Simulation summary

Calculations on Si substituting for P in NaAlPO4F (space group C2/c) (1 in 4) with DFT (PBEsol) yield a substitution energy of 1.4 eV. With r2SCAN meta-GGA, we obtain for Zr₂CuSi₄ (001) (space group Cmcm, #63) (9.2 Å film) a nearest-neighbor distance averaged over all atoms of 2.491 angstrom, a geometric slab thickness excluding atomic radii of 7.586 angstrom and a shortest nearest-neighbor distance of 2.248 angstrom. With r2SCAN meta-GGA, we obtain for Cu₄MnTe₄ (space group I4̄2m, #121) a DOS near EF (about ±0.2 eV) of 0.421 states/eV per atom, a spin polarization near the Fermi level of 29.71 % and a maximum spin magnetic moment on a single atom of 3.918 μ_B. With DFT (PBEsol), we obtain for Ga_Hf[0] (site 2 of 2) in Hf₄GaAsN₂ (space group P6̄m2, #187) (32-atom cell, from the pure elements) a formation energy of 3.2 eV. With DFT (PBEsol), we obtain for Ge₃O₄ (010) (space group Pbam, #55) (8.4 Å film) a VBM depth below vacuum of 6.0 eV. With DFT (PBEsol), we obtain for Sc₆HfZrO₁₂ (space group Pm, #6) an atomic volume of 11 Å3/atom. Calculations on Zr₂C (112̄0) (space group R3̄m, #166) (6.6 Å film) with HSE06 hybrid DFT (remark: doubtful: it includes the strain energy of another functional's geometry) yield a surface formation energy of 2.6 J m-2. With r2SCAN meta-GGA, we obtain for Mo₂Co₂Ni₃Si₈ (space group R3m, #160) a DOS near EF (about ±0.4 eV) of 0.434 states/eV per atom. With HSE06 hybrid DFT, we obtain for CsO₃ (001) (space group P2₁/c, #14) (3.9 Å film) (remark: doubtful: this k-mesh is coarse for a metal) an E_vac − E_CBM of 3.8 eV. Calculations on Ti₄SiC₂Sb (112̄0) (space group P6̄m2, #187) (7.8 Å film) with r2SCAN meta-GGA yield a theoretical electronic band gap of 0.0 eV. With DFT (PBEsol), we obtain for N_S (site 3 of 4) in LiMoS₂ (space group P1̄, #2) (1 in 24) a net magnetic moment of the simulation cell (spin only) of 1 μ_B and a maximum spin magnetic moment on a single atom of 0.461 μ_B. Calculations on Ca₂CdAs₂ (010) (space group Cmc2₁, #36) (16.2 Å film) with HSEsol yield a theoretical electronic band gap of 1.2 eV. In experiments on bulk Ca2CdAs2 (Cmc21), the band gap is 1.0 eV (UV/vis absorption).